We ran HSE06 on Au3Ag2In [P-6m2] and found that its atomic volume is 18.5 Å³ per atom.
We ran LDA on rhombohedral InSbO3 [R3m] (at 3 GPa) and found that its atomic volume is 14.8 Å³ per atom.
When rhombohedral Cd3HgS2Se2 [R3m] is calculated with PBEsol, the atomic volume is 26.5 Å³ per atom.
When trigonal YIn2GaN4 [P3m1] is calculated with r²SCAN, the atomic volume is 15.2 Å³ per atom.
We ran r2SCAN+SOC on orthorhombic La2Ag3AuSi4 [C222] and found that its atomic volume is 19.6 Å³ per atom.
When orthorhombic Ba2Cd2In [Immm] is calculated with PBEsol, the atomic volume is 33.1 Å³ per atom.
When CoSi2 [P4/mmm] is calculated with PBEsol, the atomic volume is 12.3 Å³ per atom. Experimentally, CoSi2 (Fm-3m) has a volume of 12.87 Å³/atom (diffraction).
When orthorhombic Y2ScInN4 [Cmmm] (at 4 GPa) is calculated with r²SCAN, the atomic volume is 13.1 Å³ per atom.
When monoclinic Li2MgTiSe4 [P2/m] is calculated with r²SCAN, the atomic volume is 19.5 Å³ per atom.
When rhombohedral KLaS2 [R-3m] (+3% uniaxial strain along [1-100]) is calculated with revTPSS, the atomic volume is 29.7 Å³ per atom. In the lab, unstrained KLaS2 (R-3m) shows a volume of 28.79 Å³/atom (300 K, diffraction).
We ran PBE0 on rhombohedral SrSe [R3m] and found that its atomic volume is 31.0 Å³ per atom. Experimentally, SrSe (Fm-3m) has a volume of 30.23 Å³/atom (diffraction).
We ran r²SCAN on trigonal TiV2RuN4 [P-3m1] and found that its atomic volume is 9.1 Å³ per atom.
We ran PBEsol on LuSF [Cmcm] and found that its atomic volume is 15.6 Å³ per atom. As measured, LuSF (R-3m) has a volume of 18.72 Å³/atom (diffraction).
When rhombohedral Mg2AlGa3O8 [R-3m] is calculated with AM05, the atomic volume is 10.2 Å³ per atom.
We ran HSE06 on Pb3Nb2O8 [R-3m] and found that its atomic volume is 16.3 Å³ per atom.
We ran MACE-MPA-0 (machine-learned potential) on monoclinic LaTe2 [C2/m] and found that its atomic volume is 36.7 Å³ per atom. In the lab, LaTe2 (P4/nmm) shows a volume of 31.74 Å³/atom (diffraction).